Simulation summary

orthorhombic platinum silicide (Pnma) was studied in DFT (PBE), where its lattice constant a equals 5.660 Å, its lattice constant b equals 3.635 Å, its lattice constant c equals 5.995 Å, its density equals 12.02 g/cm³, its mean distance to the nearest neighbour equals 2.442 Å and its shortest distance between two atoms equals 2.442 Å. Measurements on it find a = 5.93 Å (oP8, on the paper's own axes) and a density of 12.394 g/cm³ (MnP type, X-ray density).
Within PET-OMat-S (machine-learned potential), B32 sodium thallide is found to have a volume of 28 Å³/atom. Measurements on NaTl (Fd-3m) find a volume of 26.19 Å³/atom (diffraction).
a (010)-oriented lithium cuprate surface (Immm) (film 5.6 angstroms in thickness) was studied in r2SCAN meta-GGA, where its electron affinity equals 3.1 eV.
a (112̄0)-oriented Cd₂SeTe surface (P3m1) (film 8.8 angstroms in thickness) was studied in HSEsol, where its ionization energy equals 6.1 eV.
Within DFT-LDA, Ga substituting for Ge in MgGeN2 (P3m1) (under -0.5% of biaxial strain in the (0001) plane (on the ordered crystal's own axes), 1 in 9) (remark: doubtful: the moment doesn't fit the electron count, so bands are partly filled on this k-mesh) is found to have a net spin moment of the cell of 0.779 μB and a largest spin moment on one atom of 0.279 μB.
Within DFT (PBE), Mo₅Ti₂ (Fmmm) is found to have a density of states within about 0.4 eV of the Fermi level of 0.885 states/eV per atom.
Within revPBE, In substituting for Hf (site 1 of 2) in Hf2ZrTiO8 (Pm) (1 in 4) is found to have a net spin moment of the cell of 1 μB and a largest spin moment on one atom of 0.350 μB.
Within MACE-MPA-0 (machine-learned potential), the (10-10) surface of TiCoSi (P-62m) (5.2 Å film) is found to have a surface energy of 2.7 J/m2.
Within AM05, a (101)-oriented barium manganese arsenide surface (I4/mmm) (film 7.5 angstroms in thickness) (remark: not the ground state) is found to have a density of states within about 0.2 eV of the Fermi level of 0.712 states/eV per atom, a spin polarisation near the Fermi level of 6.73 % and a largest spin moment on one atom of 3.230 μB.
Within DFT (PBE), a (112̄0)-oriented α-germanium telluride surface (R3m) (film 16.9 angstroms in thickness) is found to have a mean distance to the nearest neighbour of 2.806 Å, a distance between the film's outermost nuclei of 15.07 Å and a shortest distance between two atoms of 2.778 Å.
A free-standing 2D crystal of Nb₂CS₂ was studied in rSCAN, where its density of states within about 0.4 eV of the Fermi level equals 0.294 states/eV per atom.
a (112̄0)-oriented ZnK₄P₂ surface (R3̄m) (film 14.1 angstroms in thickness) was studied in HSE06@PBE, where its electron affinity equals 2.2 eV.
Within r2SCAN meta-GGA, neutral V_{O} (site 1 of 4) in ZnCdMg₂O₄ (Pmm2) (32-site supercell) is found to have a mean outward shift of the defect site's first shell of neighbours of -0.017 Å and a largest shift of a host atom of 0.313 Å.
Within DFT (PBEsol), In substituting for Cd (site 2 of 2) in CdZnO2 (P3m1) (1 in 8) is found to have a substitution energy of -1.4 eV.
a (001)-oriented strontium iodide surface (Pnma) (film 17.0 angstroms in thickness) was studied in DFT (PBE), where its electron affinity equals 3.0 eV.
Ca substituting for Sr (12-fold site) in Ruddlesden–Popper Sr3Ti2O7 (I4/mmm) (1 in 6) was studied in DFT (PBE), where its lattice constant a equals 3.923 Å, its lattice constant c equals 20.41 Å, its mean distance from the doped site to its 12 nearest neighbours equals 2.761 Å and its change in volume per atom equals -0.907 %.
zinc-blende indium bismuthide was studied in r2SCAN meta-GGA, where its lattice constant a equals 6.758 Å.
Within revPBE, fluorite calcium fluoride is found to have a computed widest gap near the Fermi level of 7.177 eV and a computed gap between filled and empty levels of 7.177 eV. Experimentally, it has a band gap of 11.8 eV (indirect).
Within PET-OMAD-S (machine-learned potential), a (112̄0)-oriented Al₂Ga₂InAs₅ surface (R3m) (film 6.1 angstroms in thickness) is found to have a surface energy of 0.7 J/m2.
VWHfC₃ (P3m1) was studied in DFT (PBEsol), where its density of states within about 0.2 eV of the Fermi level equals 0.451 states/eV per atom.
Within DFT (PBE), Mg₄CoO₅ (Immm) is found to have a net moment of 0.3 μB/atom.
Within DFT-LDA, a (010)-oriented iron tetraboride surface (Pnnm) (film 10.5 angstroms in thickness) (remark: doubtful) is found to have a density of states within about 0.2 eV of the Fermi level of 0.251 states/eV per atom.
Si₃CGe₂ (I4̄m2) was studied in DFT-LDA, where its lattice constant a equals 3.592 Å, its lattice constant c equals 15.54 Å, its density equals 3.999 g/cm³, its mean distance to the nearest neighbour equals 2.174 Å and its shortest distance between two atoms equals 2.038 Å.
Within PET-OMat-S (machine-learned potential), Mn2ZnAl (P4/mmm) is found to have an energy of formation of -0.1 eV/atom.